{"compound": "delafossite GaCuO2", "experiment": "bulk modulus = 202 GPa (delafossite, powder)", "method": "PET-OMAD-S (machine-learned potential)", "bulk modulus B0 [GPa]": 162}
{"compound": "GaAlSb2", "space_group": "P-4m2", "system": "+1.5% biaxial strain in the (001) plane", "method": "PET-OMat-S+D3(BJ) (machine-learned potential)", "cell volume per atom [Å³ per atom]": 29.4}
{"compound": "Zn2Na", "space_group": "Fd-3m", "method": "DFT (PBEsol)", "bulk modulus B0 [GPa]": 43}
{"compound": "Ca2PI", "space_group": "R-3m", "system": "-2.4% biaxial strain in the (11-20) plane", "method": "HSE06@PBE", "calculated energy band gap [eV]": 2.24}
{"compound": "L12 Al3Sc", "method": "DFT (PBEsol)", "cell volume per atom [Å³ per atom]": 16.9}
{"compound": "NiRuAl2", "space_group": "P4/mmm", "method": "DFT (PBEsol)", "remark": "without LO-TO splitting", "maximum zone-center phonon frequency (no LO-TO splitting) [1/cm]": 386}
{"compound": "Al2GaP2Sb", "space_group": "P3m1", "method": "DFT (PBEsol)", "cell volume per atom [Å³ per atom]": 23.0}
{"compound": "TaAgPtRu", "space_group": "F-43m", "method": "DFT (PBEsol)", "remark": "without LO-TO splitting", "maximum zone-center phonon frequency (no LO-TO splitting) [1/cm]": 204}
{"compound": "vacancy-ordered double perovskite Rb2WCl6", "space_group": "Fm-3m", "method": "DFT (PBEsol)", "minimum optical phonon frequency ω_min at the Γ point (imaginary modes negative) [1/cm]": 54.33}
{"compound": "w-BN", "space_group": "P63mc", "experiment": "BN (F-43m): volume = 5.91 Å³/atom (diffraction)", "method": "DFT (PBE)", "cell volume per atom [Å³ per atom]": 6.0}
{"compound": "rock-salt CaS", "space_group": "Fm-3m", "system": "-0.8% (111) biaxial strain", "experiment": "unstrained CaS (Fm-3m): band gap = 4.41 eV", "method": "r2SCAN meta-GGA", "calculated energy band gap [eV]": 2.77}
{"compound": "rock-salt LaS", "method": "DFT (PBE)", "D(E) averaged from about 0.4 eV below to about 0.4 eV above EF [states/eV per atom]": 0.481}
{"compound": "breithauptite (NiSb)", "method": "DFT (PBEsol)", "D(E) averaged from about 0.2 eV below to about 0.2 eV above EF [states/eV per atom]": 0.509, "mean Fermi velocity ⟨vF⟩ [10⁵ m/s]": 6.133, "VRH shear modulus G [GPa]": 56.18, "Young's modulus (Voigt–Reuss–Hill average) [GPa]": 147.2, "C11 [GPa]": 195.5, "C12 [GPa]": 105.0}
{"compound": "CaMg2N2", "space_group": "P-3m1", "system": "-0.8% biaxial strain in the (0001) plane", "experiment": "unstrained CaMg2N2 (P-3m1): band gap = 3.25 eV (powder, optical reflectance)", "method": "DFT (PBEsol)", "calculated energy band gap [eV]": 2.22}
{"compound": "hexagonal InN", "experiment": "bulk modulus = 140 GPa (wurtzite, X-ray)", "method": "PET-OMAD-S (machine-learned potential)", "bulk modulus B0 [GPa]": 129}
{"compound": "D03 AlCu3", "system": "ε_biax = +2.4% in the (001) plane, all other strains zero", "method": "DFT (PBEsol)", "D(E) averaged from about 0.2 eV below to about 0.2 eV above EF [states/eV per atom]": 0.273, "mean Fermi velocity ⟨vF⟩ [10⁵ m/s]": 11.69, "isotropically averaged Drude plasma energy [eV]": 8.976, "free-carrier plasma energy in the ab plane [eV]": 8.985, "Drude plasma energy ħω_p along the c axis [eV]": 8.958, "(ρλ)_avg over directions [10⁻¹⁶ Ω m²]": 7.273}
{"compound": "cubic diamond (C)", "system": "-2% (001) biaxial strain", "experiment": "unstrained C (diamond, Fd-3m): smallest direct gap = 7.4 eV (300 K)", "method": "GW (G₀W₀@PBEsol)", "calculated direct gap Eg,dir [eV]": 7.213}
{"compound": "chalcopyrite GaAgTe2", "method": "DFT (PBEsol)", "VRH shear modulus G [GPa]": 18.11, "Young's modulus (Voigt–Reuss–Hill average) [GPa]": 48.38, "C11 [GPa]": 65.73, "C12 [GPa]": 41.69, "C13 [GPa]": 41.50}
{"compound": "B1 NaCl", "system": "+0.75% (001) biaxial strain", "experiment": "unstrained NaCl (NaCl type, Fm-3m): band gap = 8.5 eV", "method": "HSE06 hybrid DFT", "calculated direct gap Eg,dir [eV]": 6.555}
{"compound": "face-centered cubic Ti", "experiment": "Ti (P63/mmc): volume = 17.64 Å³/atom (diffraction)", "method": "r2SCAN meta-GGA", "cell volume per atom [Å³ per atom]": 17.3}
{"compound": "zinc-blende GaAs", "system": "[110] axis strained uniaxially by -2.4%", "method": "PET-OMAD-S (machine-learned potential)", "energy relative to the unstrained structure [meV/atom]": 4.220, "σ (uniaxial, tension positive) [GPa]": -2.517}
{"compound": "fluorite-type CoSi2", "space_group": "Fm-3m", "system": "at 2 GPa", "experiment": "CoSi2 (Fm-3m) at ambient pressure: volume = 12.87 Å³/atom (diffraction)", "method": "PET-OMat-S (machine-learned potential)", "cell volume per atom [Å³ per atom]": 12.7}
{"compound": "Sb2AlP3", "space_group": "I-4m2", "method": "PET-OMAD-S (machine-learned potential)", "cell volume per atom [Å³ per atom]": 24.8}
{"compound": "ordered Mg0.5Zn0.5Se", "space_group": "R3m", "method": "DFT (PBEsol)", "electron effective mass [mₑ]": 0.13}
{"compound": "zinc-blende CdS", "space_group": "F-43m", "system": "-2.25% (111) biaxial strain", "experiment": "unstrained CdS (cubic, F-43m): density = 4.82 g/cm³; unstrained CdS (β (cubic), F-43m): a = 5.818 Å", "method": "DFT (PBEsol)", "a [Å]": 5.788, "D_calc [g/cm^3]": 4.955, "mean NN distance [Å]": 2.506, "d_min(Cd–first shell) [Å]": 2.506, "longest Cd bond length in the first coordination shell [Å]": 2.511, "out-of-plane strain ε⊥ for the (111) orientation [%]": 2.048}
{"compound": "ordered Ga0.5Al0.5N", "space_group": "R-3m", "system": "[0001] axis strained uniaxially by +1.6%", "method": "DFT (PBEsol)", "a [Å]": 2.919, "lattice parameter c [Å]": 14.56, "D_calc [g/cm^3]": 5.783, "mean NN distance [Å]": 2.062, "d_min(N–first shell) [Å]": 2.047, "longest N bond length in the first coordination shell [Å]": 2.107}
{"compound": "CaK2F4", "space_group": "I4/mmm", "method": "r2SCAN meta-GGA", "minimum optical phonon frequency ω_min at the Γ point (imaginary modes negative) [1/cm]": -38.84}
{"compound": "Zn3S2Se", "space_group": "I-4m2", "method": "PBEsol+D3", "calculated direct gap Eg,dir [eV]": 2.082}
{"compound": "chalcopyrite GaCuTe2", "method": "DFT (PBEsol)", "electron effective mass [mₑ]": 0.04}
{"compound": "CsCl-type CsBr", "system": "2 GPa", "method": "PET-OMAD-S (machine-learned potential)", "cell volume per atom [Å³ per atom]": 34.4}
{"compound": "Mg2SiO4", "space_group": "Fd-3m", "system": "+1.6% uniaxial strain along [001]", "experiment": "unstrained Mg2SiO4 (Fd-3m): volume = 9.36 Å³/atom (diffraction)", "method": "PET-OMAD-S (machine-learned potential)", "cell volume per atom [Å³ per atom]": 9.5}
{"compound": "Au3Ta", "space_group": "Fm-3m", "method": "PW91", "cell volume per atom [Å³ per atom]": 17.6}